Calculated properties

crystal  symmetry  case  theory  remark  calculated band gap [eV]  experiment
BiGa3Al2N6  P3m1  -  DFT-PBE  -  0.00  -
zirconium silicate  Cmmm, #65  at 6 GPa  PBE0@PBE  -  4.11  ZrSiO4 (body-centred tetragonal, I41/amd) at ambient pressure: band gap = 6.5 eV (approximate)
lanthanum scandate  P3m1, #156  -  SCAN  -  3.97  LaScO3 (Pnma): band gap = 6.0 eV (onset of optical conductivity)
N<sub>4</sub>Ti<sub>3</sub>Zr  Pm-3m, #221  -  LDA (VWN)  -  0.00  -
MgZn7Te8  Pm  -  DFT-PBEsol  -  1.27  -
zinc-blende beryllium telluride  -  -  GW (G₀W₀@PBE)  -  2.86  band gap = 2.8 eV (indirect)
HgMgO<sub>4</sub>Zn<sub>2</sub>  P3m1, #156  -  r2SCAN0  -  1.83  -
4H-germanium carbide  -  -  DFT-HSE06  -  3.13  -
Al<sub>2</sub>PSb  P-4m2, #115  -  GW (G₀W₀@PBE)  -  1.24  -
Be<sub>4</sub>GaRe  F-43m, #216  +2% uniaxial strain along [111]  DFT-PBE  -  0.00  -
AgAuGa<sub>2</sub>  Fm-3m, #225  -  LDA+SOC  -  0.00  -
zirconium germanate  P-4m2, #115  -  AM05  -  0.98  -
Si<sub>7</sub>Sn<sub>5</sub>  P3m1, #156  -  DFT-HSE06  doubtful: the k-points may have missed a band edge, or a crossing of bands  0.32  -
SnCdS2  -  sheet, on the lattice of SnCdSe2  HSE06@PBE  -  2.20  -
KTaO3  Pm-3m  -1.2% biaxial strain in the (001) plane  GW (G₀W₀@LDA)  -  3.64  unstrained KTaO3 (cubic perovskite, Pm-3m): band gap = 3.57 eV (electroreflectance)
Ni8Ge3Si  Imm2  -  DFT-PBE  -  0.00  -
Mo2Si5C7  R3m  at 8 GPa  rSCAN  -  0.00  -
CuPt-ordered InGaP2  R3m  -  HSE06@PBE  -  1.24  band gap = 1.8 eV (CuPt-ordered, 298 K, approximate, spontaneously ordered sample)
HZO  C2/m, #12  -  DFT-PBEsol  -  4.62  -
hafnium diselenide  P2<sub>1</sub>/c, #14  -2% biaxial strain in the (100) plane  HSE06@PBE  -  1.42  unstrained HfSe2 (P-3m1): band gap = 1.1 eV
ScAlN2  P3m1  on the lattice of GaAlN2  GW (G₀W₀@PBE)  -  4.31  -
AuGaTe<sub>2</sub>  R-3m, #166  at 1 GPa  DFT-PBE  -  0.00  -
Co<sub>2</sub>NiSi<sub>6</sub>  I4/mmm, #139  +1% uniaxial strain along [100]  BLYP  -  0.00  -
BaSrBi  I4/mmm  -1% biaxial strain in the (001) plane  DFT-PBE  -  0.00  -